Task: estimate the a learned potential, on slabs that it relaxed and DFT didn't result for CsGaSe3 (space group P21/c).
Answer: area-weighted surface energy of the Wulff shape (MLIP-relaxed slabs, no DFT relaxation) 0.24 J/m2, area fraction of the dominant facet family in the Wulff shape (MLIP-relaxed slabs, no DFT relaxation) 48 %, flatness of the Wulff construction from slabs optimized with a machine-learned interatomic potential and not with DFT 1.1, Wulff shape elongation (MLIP-relaxed slabs, no DFT relaxation) 2.622 and ECS sphericity from MLFF-relaxed slabs without DFT relaxation 0.82

Q: What does DFT-r2SCAN give for zirconium diantimonide (space group I4/mcm, No. 140)?
A: The volume is 24.4 Å3/atom.
Experimentally, ZrSb2 (Pnnm) has a volume of 24.13 Å³/atom (diffraction).

Task: estimate the the study of adsorption in the RPA (on RPBE's orbitals and structures) result for the Ba2Ag4Cd5 (001) surface (space group Fmmm, No. 69).
Answer: E_top − E_other for CO (RPA, most favorable other site) -0.34 eV

Task: estimate the DFT-r2SCAN result for H at an interstitial site (H_i) in Zr2CoCuSn2 (space group I-42d, No. 122).
Answer: relaxation volume of one H interstitial 2.3 Å3 and change in total cell magnetisation on addition of one hydrogen atom 0.00 μB

Task: estimate the DFT-r2SCAN result for interstitial F in Hf2C (space group P-3m1).
Answer: binding energy of an extra fluorine atom to the host lattice 4.16 eV, relaxation volume of one F interstitial 1.4 Å3 and change in total cell magnetisation on addition of one fluorine atom 0.00 μB

Task: estimate the r²SCAN+rVV10 result for TeSe2O6 (space group P21/c, No. 14).
Answer: enthalpy of formation -0.81 eV per atom

Q: What does DFT-r2SCAN give for the (31-1) surface of Hf2Nb2C3 (space group C2/m)?
A: The E_vac − EF is 3.79 eV.

Q: What does r²SCAN+rVV10 give for germanium(II) fluoride (space group P212121, No. 19)?
A: The hole polaron level depth (ε_pol − E_VBM) is 3.02 eV and the EST (hole) is 1.245 eV.

Q: What does the study of a defect (r²SCAN, along one configuration coordinate) give for N on O's site in HfGeO4 (space group I41/a)?
A: The full width at half height of the defect luminescence band at 300 K is 0.69 eV and the HR factor of the defect is 23.8.

Task: estimate the DFT-r2SCAN result for CsCl-type ScZn.
Answer: bulk modulus B0 83 GPa

Q: What does DFT-r2SCAN give for LaRhC2 (space group P41, No. 76)?
A: The modulus of rigidity (G) is 57 GPa and the Young's modulus of elasticity is 153 GPa.

Q: What does DFT-r2SCAN give for the Ba4Nb2O9 (0001) surface (space group P63/m, No. 176)?
A: The E_vac − E_VBM is 3.40 eV.

Q: What does a hydrogen-like model (on r²SCAN+rVV10's band mass) give for Zr on Bi's site in Bi4GeS7 (space group P-3m1) (remark: a hydrogen-like estimate)?
A: The HSE06 energy separation between the deepest defect level and the nearest band edge is 0.00 eV and the Zr donor level below the conduction band minimum (HSE06) is 0.00 eV.

Task: estimate the HSE06, as a correction to r²SCAN+U+rVV10 result for the SrLaFeTiO6 (110) surface (space group F-43m, No. 216) (remark: a learned potential puts a cut that couldn't be used 0.19 J/m² lower; the crystal distorts in a learned potential).
Answer: IP (HSE06) 7.05 eV and depth of the HSE06 conduction band edge below the vacuum level at the most stable surface 3.64 eV

Q: What does DFT-HSE06 give for Ba2ZnTeO6 (space group R-3m, No. 166)?
A: The calculated energy gap is 3.84 eV.
In experiments on it, the band gap is 3.52 eV (12-layer polytype, powder, UV-visible absorption).

Task: estimate the the study of doping limits (r²SCAN+rVV10, against HSE06's band edges) result for orthorhombic plumbous oxide.
Answer: EC − EF at the n-type doping limit -0.04 eV and p-type Fermi level limit above Ev 0.67 eV

Q: What does DFT-r2SCAN give for Ag3In2 (space group P-3m1, No. 164)?
A: The modulus of rigidity (G) is 22 GPa and the Young's modulus of elasticity is 59 GPa.

Q: What does DFT-HSE06 give for Ag2HgSiSeS3 (space group Cm)?
A: The calculated energy gap is 1.41 eV.

Q: What does DD-r²SCANH with spin-orbit coupling give for SrCa(O2)2 (space group P4/mmm)?
A: The calculated energy gap is 6.52 eV.

Task: estimate the DFT-r2SCAN result for RhIr5 (space group Cmmm).
Answer: magnetization M 0.00 Bohr magnetons per atom

Task: estimate the DFT-PBEsol result for Rh2InGa (space group P4/mmm).
Answer: modulus of rigidity (G) 76 GPa and Young's modulus of elasticity 202 GPa

Q: What does r²SCAN+rVV10 give for In2Ga4O9 (space group P-3c1)?
A: The magnetization M is 0.00 Bohr magnetons per atom.

Q: What does DFT-r2SCAN give for Cr4SiS8 (space group F-43m, No. 216)?
A: The elongation of the equilibrium crystal habit is 1, the Wulff shape flatness is 1, the area-weighted mean surface energy from the Wulff construction is 0.363 J/m2, the formation energy of a 5-nanometer particle is -0.871 eV per atom and the sphericity of the Wulff shape is 0.82.

Q: What does r²SCAN+rVV10 give for Sr5V3O13 (space group P63/m, No. 176)?
A: The modulus of rigidity (G) is 33 GPa and the Young's modulus of elasticity is 87 GPa.